When Bi₃RhMn (No. 65) is calculated with DFT (r2SCAN), the E_form is -0.16 eV/atom.

We ran DFT (r2SCAN) on Fe₄MnTi (No. 156) and found that its E_form is -0.02 eV/atom.

We ran r2SCAN+rVV10 on Bi₆Al₂Ca₅ (No. 55) and found that its E_form is -0.76 eV/atom.

When B1 PbS is calculated with DFT (r2SCAN), the E_form is -0.67 eV/atom. Experimentally, PbS (Fm-3m) has a formation enthalpy of -100.4 kJ/mol, or -0.5203 eV/atom (298 K).

When Al₂MgSe₂S₂ (No. 166) is calculated with r2SCAN+rVV10, the E_form is -1.28 eV/atom.

We ran hybrid DFT (HSE06) on BaPdS2 (Cmcm) and found that its E_form is -1.44 eV/atom.

When YSb₃ (No. 194) (treated as non-magnetic) is calculated with DFT (r2SCAN), the E_form is -0.42 eV/atom.

When chalcopyrite AlLiTe₂ is calculated with HSEsol, the E_form is -0.84 eV/atom.

We ran DFT (r2SCAN) on Ru₂LaSi₂ (No. 139) (treated as non-magnetic) and found that its E_form is -0.94 eV/atom.

When BeSiAsP (No. 24) is calculated with DFT (r2SCAN), the E_form is -0.37 eV/atom.

We ran DFT (r2SCAN) on Hg₃Eu (No. 194) and found that its E_form is -0.47 eV/atom.

We ran DFT (r2SCAN) on Co₅Mn (No. 189) and found that its E_form is 0.09 eV/atom.

When Ag₂GeTeS₂ (No. 36) is calculated with DFT (r2SCAN), the E_form is -0.22 eV/atom.

We ran DFT-PBEsol on Al₃Pt₅ (No. 55) and found that its E_form is -0.92 eV/atom. In experiments on Al3Pt5 (Pbam), the formation enthalpy is -704 kJ/mol (quoted from the de Boer and Pretorius compilations).

When Cs₂S₂ (No. 71) is calculated with DFT (r2SCAN), the E_form is -1.13 eV/atom.

We ran r2SCAN+rVV10 on orthorhombic MgGeN₂ and found that its E_form is -0.79 eV/atom.